| Compound | Symmetry | Case | Method | Remark | Result | measured |
|---|---|---|---|---|---|---|
| white P | P1̄ | - | r²SCAN+D3(BJ) | - | longest P–X distance (X = first-shell neighbor) 2.195 angstrom | - |
| tetragonal Ti₂TaSn | P4/mmm | - | PBEsol+DMFT | - | long-time d-shell moment in the paramagnet (maximum over sites) 0.114 μB; maximum instantaneous local moment of a d shell 1.639 μB; QP mass enhancement 1.120 | - |
| Sr2LaCu | P4mm | - | HSE06 hybrid DFT | - | softest optical mode frequency at q = 0 (negative if unstable) 47.56 cm^-1 | - |
| chalcopyrite ZnSiN₂ | - | biaxially strained by -1.2% in the (001) plane | HSE06 hybrid DFT | - | computed smallest valence-to-conduction band gap at the same k-point 4.885 eV | - |
| LaYTa2O8 | P2 | -2.4% biaxial strain in the (001) plane | r2SCAN meta-GGA | - | unit-cell edge length a 5.088 angstrom; cell length b 5.469 angstrom; unit-cell edge length c 5.497 angstrom; density 7.838 g/cm^3; mean NN distance 1.979 angstrom; minimum first-shell coordination distance d_min of Ta 1.851 angstrom | - |
| trigonal BaP₂O₆ | P3̄1m | - | PET-MAD-S 1.6 (machine-learned potential) | - | bulk modulus B 147 GPa | - |
| Ge2STe | Cm | - | HSE06 hybrid DFT | - | computed smallest valence-to-conduction band gap at the same k-point 0.800 eV | - |
| niggliite (PtSn) | - | biaxially strained by +1.5% in the (0001) plane | HSE06 hybrid DFT | without LO-TO splitting | highest-frequency Γ mode without LO–TO splitting 196 cm^-1 | - |
| orthorhombic ordered Sc₀.₂₅Al₀.₇₅N | Amm2 | - | G0W0+BSE | - | refractive index at 589 nm including excitonic effects 2.333 | - |
| trigonal ZrSiC₂ | P3m1 | 10 GPa | DFT (PBEsol) | without LO-TO splitting | highest-frequency Γ mode without LO–TO splitting 813 cm^-1 | - |
| tetragonal NbAsP | P4/nmm | - | HSE06 hybrid DFT | - | N(E) within ~0.2 eV of EF 0.341 states/eV per atom | - |
| tetragonal Pt₂Cu₂Al | I4/mmm | - | MS0 | doubtful: it includes the strain energy of another functional's geometry | formation energy per atom -0.59 eV per atom | - |
| hexagonal Co₅In | P6̄2m | - | SevenNet-0 (machine-learned potential) | without LO-TO splitting | highest-frequency Γ mode without LO–TO splitting 261 cm^-1 | - |
| Hf2ZrN | Cmmm | - | LAK | - | computed band gap Eg 0.00 eV | - |
| Co4Al3Si | P4/mmm | - | DFT (PBEsol) | without LO-TO splitting | highest-frequency Γ mode without LO–TO splitting 416 cm^-1 | - |
| hexagonal TiPt₂Ga | P6₃/mmc | - | MS0 | - | cell volume per atom 15.7 Å³ per atom | - |
| tetragonal Ba₂InO₃F | P4/nmm | biaxially strained by -2% in the (001) plane | GW (G0W0@HSE06) | - | computed smallest valence-to-conduction band gap at the same k-point 5.335 eV | - |
| trigonal HfZrSnSe₆ | P312 | - | vdW-DF-C09 | - | softest optical mode frequency at q = 0 (negative if unstable) 36.12 cm^-1 | - |
| Rb3Ag3Sb2 | R-3m | - | HLE16 | doubtful | electron effective mass m* 0.30 m_e | - |
| PdAg3 | Pm-3m | - | DFT (PBEsol) | - | electron-phonon coupling constant λ 0.096; electron MFP at room temperature 51.22 nm | - |
| tetragonal KLi₂PS₄ | I4̄2m | - | HSE06 hybrid DFT | without LO-TO splitting | highest-frequency Γ mode without LO–TO splitting 557 cm^-1 | - |
| Au2Tl2I3Br5 | P1 | - | rVV10 | - | cell volume per atom 35.5 Å³ per atom | - |
| tetragonal ordered K₀.₅Rb₀.₅HI₂ | I422 | - | MACE-MPA-0 (machine-learned potential) | - | cell volume per atom 38.0 Å³ per atom | - |
| orthorhombic SrZn₂Al₂ | Fmmm | - | BLYP | - | cell volume per atom 22.0 Å³ per atom | - |
| trigonal ordered In₀.₁₂₅Ga₀.₈₇₅Se₀.₇₅S₀.₂₅ | P3m1 | 1 GPa | DD-r²SCANH | - | computed band gap Eg 2.08 eV | - |
| tetragonal BaPd₂P₂ | P4/mmm | - | HSE06 hybrid DFT | - | cell volume per atom 21.0 Å³ per atom | - |
| trigonal SiGe₄C | P3m1 | +2.25% strain applied along the [11̄00] axis | DFT (PBEsol) | - | N(E) within ~0.2 eV of EF 0.091 states/eV per atom; ΔE vs. the undeformed cell 3.732 meV atom⁻¹; uniaxial tensile stress (negative in compression) 2.835 GPa | - |
| ZnIn4P4S | R3m | - | r2SCAN meta-GGA | - | directional harmonic mean hole mass ⟨1/mh*⟩⁻¹ 0.227 m_e | - |
| PdSe2Cl6 | P-1 | at 4 GPa | r²SCAN+D3(BJ) | - | cell volume per atom 22.6 Å³ per atom | PdSe2Cl6 (C2/c) at ambient pressure: volume = 26.91 Å³/atom (diffraction) |
| tetragonal BeGa₂SiN₄ | I4̄2m | - | sX-LDA | - | computed band gap Eg 4.42 eV | - |
| cubic HfTa | Fd3̄m | - | HSE06 hybrid DFT | - | cell volume per atom 20.0 Å³ per atom | - |
| triclinic MnHfF₆ | P1̄ | - | vdW-DF2 | - | magnetization M 0.00 μB/atom | - |